BiReO$_4$ (space group #63)
functional: DFT (r2SCAN)
G-modulus: 70 GPa
Young's modulus (Y): 181 GPa

yttrium oxyselenide (space group #164)
functional: hybrid DFT (HSE06)
calculated direct band gap: 3.43 eV

Re$_2$C (space group #194)
functional: the Boltzmann equation for a metal (on r²SCAN's electron-phonon coupling, with PBEsol's spin-orbit correction)
electron mean free path λ at 300 K (r2SCAN, with any SOC correction): 14.7 nm
ρ$_{ph}$(300 K) from r2SCAN with any SOC correction: 7.73 micro-ohm cm
300 K resistivity of 8-nm-wide square nanowires from r2SCAN, corrected for spin-orbit interaction where applicable: 8.5 micro-ohm cm
r2SCAN Drude scattering time τ of electrons at 300 K, including any SOC correction: 17.4 fs
resistivity anisotropy ρ$_{max}$/ρ$_{min}$ (r2SCAN, with any spin-orbit correction): 2.46
phonon-limited resistivity at 300 K along the most conductive direction (r2SCAN, with any spin-orbit correction): 4.67 micro-ohm cm

Sb$_3$Te$_2$ (space group #166)
functional: G0W0@r²SCAN
band narrowing at E$_F$ from r2SCAN to G0W0: 0.00 %
occupied band width W$_{occ}$ (G0W0 starting from r²SCAN): 12.96 eV
G0W0 quasiparticle weight at the Fermi level (r2SCAN starting point): 0.737

CuMg2InSe4 (space group I-42m)
functional: hybrid DFT (HSE06)
calculated band gap: 1.86 eV

ZnGa$_2$GeN$_4$ (space group #121)
functional: DFT (r2SCAN)
mean atomic volume: 11.4 Å³ per atom

KGaSb$_4$ (space group #62)
functional: hybrid DFT (HSE06)
calculated band gap: 0.80 eV

Sc$_6$MgNi$_2$ (space group #71)
functional: DFT (r2SCAN)
mean atomic volume: 20.7 Å³ per atom

SrBi$_3$O$_6$ (space group #148)
functional: DFT (r2SCAN)
luminous transmittance in daylight (10 nm film): 80 %
plasmonic figure of merit −ε′/ε″ at 633 nm: 0.00
spectral reflectance at 633 nm: 19 %
reflectance difference between polarizations at 633 nm: 4 points

Ba$_2$BiNbO$_6$ (space group #148)
functional: r²SCANh
calculated band gap: 3.08 eV
experimental value: Ba2BiNbO6 (double perovskite, R-3): band gap 2.8 eV (film, 300 K, UV-vis-NIR absorption)

PrZnSn (space group #62)
functional: DFT (r2SCAN)
theoretical density: 7.33 g/cm3
ΔE vs. competing phases: 100 meV per atom
density of states at the Fermi level: 0.50 per eV per atom

murdochite-type Ni6MnO8 (space group Fm-3m)
functional: Meep, on r²SCAN+U with the gap of HSE06
wire-grid polarizer extinction ratio at 248 nm: 21.6 dB
wire grid polarizer transmission (248 nm): 43 %

SrPtIn (space group Pnma), (112) surface
functional: DFT (r2SCAN)
surface energy: 0.81 J/m2

FePO4 (space group Imma)
functional: r²SCAN+U
mean atomic volume: 12.3 Å³ per atom
experimental value: FePO4 (P3121): volume 13.62 Å³/atom (173 K, diffraction)

NiIrO$_4$ (space group #65)
functional: Meep, on r²SCAN
wire-grid polarizer extinction ratio at 248 nm: 16.3 dB
wire grid polarizer transmission (248 nm): 54 %

InSn$_2$S$_4$ (space group #12), (20$\bar{1}$) face
functional: r²SCAN+rVV10
vacuum work function: 5.19 eV